Computed values

LiTl4F5 (#2)
functional: hybrid DFT (HSE06)
theoretical E_g (direct): 3.51 eV

SrBiO2Br (#63)
functional: HSE06+D3
theoretical E_g (direct): 4.63 eV
calculated density: 6.78 g/cm^3
formation energy ΔE_cp relative to the most competing phases: -81 meV/atom

Zn3Ta2O8 (C2/c)
functional: hybrid DFT (HSE06)
theoretical E_g (direct): 5.65 eV
lab value: band gap 4.5 eV (powder, UV-Vis diffuse reflectance)

Bi7Ti4NbO21 (C2)
functional: hybrid DFT (HSE06)
theoretical E_g (direct): 4.00 eV
theoretical band gap including spin-orbit coupling: 3.39 eV